{"compound": "Ti4C3As", "space_group": "R-3m, rhombohedral", "method": "PET-OMAD-S (machine-learned potential)", "average volume per atom [Å³/atom]": 11.5}
{"compound": "Zn3Sb2", "space_group": "C2/m, monoclinic", "system": "(010) plane strained biaxially by +2.4%", "method": "DFT (r2SCAN)", "average volume per atom [Å³/atom]": 26.3}
{"compound": "Ti4BC", "space_group": "Imma, orthorhombic", "system": "at 8 GPa", "method": "DFT (r2SCAN)", "average volume per atom [Å³/atom]": 13.2}
{"compound": "VTaCSe2", "space_group": "P3m1, trigonal", "method": "HSE06+D3(BJ)", "average volume per atom [Å³/atom]": 14.9}
{"compound": "K2PdF3Cl", "space_group": "Amm2", "method": "DFT-LDA", "average volume per atom [Å³/atom]": 17.7}
{"compound": "C3H5I5NNb", "space_group": "Pna2_1, orthorhombic", "method": "r2SCAN+rVV10", "average volume per atom [Å³/atom]": 23.6}
{"compound": "BaCa3O4", "space_group": "Cmmm, orthorhombic", "system": "at 6 GPa", "method": "hybrid DFT (HSE06)", "average volume per atom [Å³/atom]": 14.9}
{"compound": "Ir2RhCu21", "space_group": "P2/m, monoclinic", "method": "DFT (r2SCAN)", "average volume per atom [Å³/atom]": 11.9}
{"compound": "W5Al2C3", "space_group": "R-3m, rhombohedral", "method": "PET-OMat-S (machine-learned potential)", "average volume per atom [Å³/atom]": 12.9}
{"compound": "CdSb4Te7", "space_group": "P-3m1", "method": "r2SCAN+rVV10", "average volume per atom [Å³/atom]": 32.1}
{"compound": "Ca4CdSn2", "space_group": "R-3m, rhombohedral", "method": "PET-MAD-S 1.6 (machine-learned potential)", "average volume per atom [Å³/atom]": 31.2}
{"compound": "Mg2Sc2Ti", "space_group": "I4/mmm, tetragonal", "method": "OFR2", "average volume per atom [Å³/atom]": 21.6}
{"compound": "MgLaNi4", "space_group": "F-43m, cubic", "system": "(001) plane strained biaxially by -3%", "method": "DFT (r2SCAN)", "average volume per atom [Å³/atom]": 14.4}
{"compound": "cubic BaSnO3", "system": "at 2 GPa", "method": "DFT (PBEsol)", "average volume per atom [Å³/atom]": 13.9, "experiment": "BaSnO3 (Pm-3m) at ambient pressure: volume 13.87 Å³/atom (diffraction)"}
{"compound": "BaCaAg2As2", "space_group": "P-3m1, trigonal", "system": "+1.5% [11-20] uniaxial strain", "method": "DFT (PBEsol)", "average volume per atom [Å³/atom]": 24.2}
{"compound": "Mg2CdHgTe4", "space_group": "I-4, tetragonal", "system": "(001) plane strained biaxially by -1.5%", "method": "DFT (PBEsol)", "average volume per atom [Å³/atom]": 33.5}
{"compound": "TaIr", "space_group": "Pm-3m, cubic", "method": "DFT (PBEsol)", "average volume per atom [Å³/atom]": 16.1, "experiment": "TaIr (Pmma): volume 15.47 Å³/atom (diffraction)"}
{"compound": "Co2AlIn", "space_group": "P-3m1, trigonal", "method": "DFT (r2SCAN)", "average volume per atom [Å³/atom]": 13.3}
{"compound": "B19 VPt", "space_group": "Pmma, orthorhombic", "system": "+1.2% [100] uniaxial strain", "method": "DFT (PBEsol)", "average volume per atom [Å³/atom]": 13.9, "experiment": "unstrained VPt (P4/mmm): volume 14.08 Å³/atom (diffraction)"}
{"compound": "WNiGa", "space_group": "Cmmm", "method": "DFT (PBEsol)", "average volume per atom [Å³/atom]": 13.4}
{"compound": "NiCO3", "space_group": "R-3c, rhombohedral", "system": "+2% [1-100] uniaxial strain", "method": "MACE-MPA-0 (machine-learned potential)", "remark": "not the ground state", "average volume per atom [Å³/atom]": 9.3, "experiment": "unstrained NiCO3 (R-3c): volume 8.98 Å³/atom (diffraction)"}
{"compound": "Cs2RuCl5Br", "space_group": "I4mm, tetragonal", "method": "DFT (PBEsol)", "average volume per atom [Å³/atom]": 29.4}
{"compound": "Nb5C4N", "space_group": "R-3m, rhombohedral", "method": "hybrid DFT (HSE06)", "average volume per atom [Å³/atom]": 10.9}
{"compound": "SnGe2STe2", "space_group": "P-3m1", "system": "at 3 GPa", "method": "DFT (r2SCAN)", "average volume per atom [Å³/atom]": 24.6}
{"compound": "ZrTaAu8", "space_group": "Cmmm", "method": "DFT (PBEsol)", "average volume per atom [Å³/atom]": 17.4}
{"compound": "B2 ScRh", "method": "DFT (PBEsol)", "average volume per atom [Å³/atom]": 16.2, "experiment": "volume 16.45 Å³/atom (diffraction)"}
{"compound": "Ga5InN6", "space_group": "Pmm2, orthorhombic", "method": "PET-OMat-S (machine-learned potential)", "average volume per atom [Å³/atom]": 12.4}
{"compound": "Li2CeN2", "space_group": "P-3m1, trigonal", "method": "DFT (r2SCAN)", "average volume per atom [Å³/atom]": 12.0}
{"compound": "LuCuP2", "space_group": "P4/nmm", "method": "SG4", "average volume per atom [Å³/atom]": 15.5}
{"compound": "Co3CuSn4", "space_group": "P3m1, trigonal", "method": "rVV10", "remark": "doubtful: it relaxed to a cell whose proportions differ from the given one's by over 8%", "average volume per atom [Å³/atom]": 20.3}
{"compound": "Fe5Cd", "space_group": "Cmmm, orthorhombic", "method": "HISS", "remark": "doubtful", "average volume per atom [Å³/atom]": 14.7}
{"compound": "CuSnSb", "space_group": "F-43m, cubic", "method": "vdW-DF-cx", "average volume per atom [Å³/atom]": 23.4}